Simulation summary

At the optB88-vdW level, NbSiC2 (P3m1) (P3m1 order with 12% unlike pairs) (remark: doubtful: it includes the strain energy of another functional's geometry) shows a formation energy of -0.07 eV per atom.

At the PBE+U level, CsMnSn3O8 (Pc) shows a formation energy of -2.06 eV per atom.

At the PET-OMAD-S (machine-learned potential) level, B3 Ga2 In1 Sb6 (P3m1) (remark: doubtful: it includes the strain energy of another functional's geometry) shows a formation energy of 0.31 eV per atom.

At the DFT (PBEsol) level, GeSi3O8 (P-4m2) shows a formation energy of -2.51 eV per atom.

According to DFT-LDA, Hf4ZrCN4 (R3m) (remark: doubtful: it includes the strain energy of another functional's geometry) has a formation energy of -1.96 eV per atom.

According to SCAN, Mo1 O5 W1 (I4mm) (remark: doubtful: it includes the strain energy of another functional's geometry) has a formation energy of -1.96 eV per atom.

In experiments on Bi2 O6 W1 (Pca21), the formation enthalpy is -1441 kJ/mol, or -1.659 eV/atom (oxide-melt solution calorimetry). At the DFT (r2SCAN) level, Bi2 O6 W1 (Cmce) shows a formation energy of -1.84 eV per atom.

According to DFT-LDA, Br1 F1 Tl2 (P4/mmm) has a formation energy of -1.25 eV per atom.

At the WC level, Co3 Ru1 (P-6m2) (remark: doubtful: it includes the strain energy of another functional's geometry) shows a formation energy of 0.15 eV per atom.

According to DFT (PBEsol), Nb2WCN2 (I4mm) has a formation energy of -0.64 eV per atom.

According to DFT (r2SCAN), Ge1 In2 Li1 (F-43m) has a formation energy of 0.01 eV per atom.

According to DFT-LDA, ordered Ge0.5Si0.5O2 (I-4m2) (remark: doubtful: it includes the strain energy of another functional's geometry) has a formation energy of -2.49 eV per atom.

At the DFT (PBEsol) level, As1 Bi1 S4 (I41/a) shows a formation energy of -0.02 eV per atom.

According to rVV10, FeVS2Se2 (P-6m2) has a formation energy of -0.58 eV per atom.

At the DFT (PBEsol) level, Au3InSb (P2/m) shows a formation energy of -0.07 eV per atom.

At the DFT (r2SCAN) level, La3AlO6 (Cm) shows a formation energy of -3.56 eV per atom.

According to DFT (PBEsol), Hf1 O6 Ru1 Sr2 (I4/m) has a formation energy of -2.69 eV per atom.

According to SevenNet-l3i5 (machine-learned potential), Cd2 Ga1 In1 O5 (P63/mmc) has a formation energy of -1.37 eV per atom.

According to DFT (PBE), ordered Cd0.5Hg0.5S0.5Te0.5 (R3m) has a formation energy of -0.28 eV per atom.

At the DFT (PBE) level, B6 Fe3 Ir1 Ni2 (Amm2) shows a formation energy of -0.28 eV per atom.

At the MS2 level, Cs4 Hf1 I12 Sn1 (R-3m) (remark: doubtful: it includes the strain energy of another functional's geometry) shows a formation energy of -1.28 eV per atom.

According to DFT (PBE), Cd1 Pt7 (Fm-3m) (remark: doubtful: it includes the strain energy of another functional's geometry) has a formation energy of -0.10 eV per atom.

According to TPSS, Bi1 Li3 O4 (Pmn21) (remark: doubtful: it includes the strain energy of another functional's geometry) has a formation energy of -1.54 eV per atom.

According to DFT (PBEsol), Li2AuSb (F-43m) has a formation energy of -0.56 eV per atom.

At the RPBE level, O5 Ti1 W1 (Pm) (remark: doubtful: it includes the strain energy of another functional's geometry) shows a formation energy of -2.27 eV per atom.

At the MACE-MPA-0 (machine-learned potential) level, NbRu2Co (P4/mmm) shows a formation energy of -0.11 eV per atom.

According to DFT-LDA, Ge4 Ti1 V1 (F222) (remark: doubtful: it includes the strain energy of another functional's geometry) has a formation energy of -0.37 eV per atom.

At the DFT (r2SCAN) level, Ta2WMoS8 (Cm) (remark: doubtful: it includes the strain energy of another functional's geometry) shows a formation energy of -1.08 eV per atom.

At the WC level, La1 Lu2 O6 Sc1 (P3m1) shows a formation energy of -3.65 eV per atom.

At the DFT-LDA level, Ag2 F1 I1 (R-3m) (remark: doubtful: it includes the strain energy of another functional's geometry) shows a formation energy of -0.65 eV per atom.

Measurements on PbTiO3 (P4mm) find a formation enthalpy of -1145.2 kJ/mol, or -2.3738 eV/atom (tetragonal, 298 K). At the MS2 level, tetragonal PbTiO3 (P4mm) (remark: doubtful: it includes the strain energy of another functional's geometry) shows a formation energy of -2.35 eV per atom.

According to LAK, ordered Mg0.5Zn0.5Cu3 (P4/mmm) (remark: doubtful: it includes the strain energy of another functional's geometry) has a formation energy of -0.03 eV per atom.